With LDA, we obtain for bcc Fe a V/N of 10.5 Å3/atom. Experiment gives it a volume of 11.70 Å³/atom (8 K, diffraction).
Calculations on Fe5Co3 (space group Im-3m) (+1.6% biaxial strain in the (001) plane) with SevenNet-l3i5 (machine-learned potential) yield a V/N of 10.9 Å3/atom.
Calculations on orthorhombic In4Ga4Se6TeS (space group Amm2) ([010] axis strained by +2%, remaining dimensions unchanged) with GGA-PBE yield an average nearest-neighbor distance of 2.633 angstrom, a distance from sulfur to the closest atom in its first coordination shell of 2.332 angstrom and a longest S–X distance (X = first-shell neighbor) of 2.332 angstrom.
With revPBE+D3(BJ), we obtain for orthorhombic SrSnO3 (space group Pnma) (+2% uniaxial strain along [010]) a me* of 0.40 m₀.
With PW91, we obtain for a two-dimensional crystal of Ca2FeO3Cl (in-plane strain: +2%, biaxial) a net magnetic moment μ of 0.63 Bohr magnetons per atom.
Calculations on In4GaAlP6 (space group Pm) (+1.5% uniaxial strain along [100]) with GGA-PBE yield an E(ε) − E(0) of 1.604 meV/atom and a longitudinal stress in uniaxial tension (+) or compression (−) of 1.425 GPa.
Calculations on rhombohedral Sn2NO (space group R-3m) with GGA-PBEsol yield a near-Fermi-level density of states (DOS, window half-width ≈ 0.2 eV) of 0.448 states/eV per atom and a mean magnitude of the group velocity on the Fermi surface of 6.528 10⁵ m/s.
Calculations on a sheet of Hf4P2Se3SCl2 with r²SCAN (remark: doubtful) yield an ionisation energy of 5.49 eV.
With GGA-PBEsol, we obtain for trigonal TaNbS3Se (space group P3m1) ((0001) biaxial strain, ε = -0.8%) a near-Fermi-level density of states (DOS, window half-width ≈ 0.2 eV) of 0.819 states/eV per atom.
Calculations on Li2CuFeF7 (space group Imma) with PBE+U yield a V/N of 12.1 Å3/atom.
With LDA, we obtain for a two-dimensional crystal of ordered In0.375Ga0.625Se (in-plane strain: -2%, biaxial) a hole effective mass (harmonic mean over directions) of 1.604 m₀, an E(ε) − E(0) of 7.639 meV/atom and a mean normal membrane stress (tension positive) of -1.952 N/m.
Calculations on hexagonal TaC (space group P-62m) (using the TaN cell parameters) with r²SCAN yield a near-Fermi-level density of states (DOS, window half-width ≈ 0.2 eV) of 0.596 states/eV per atom.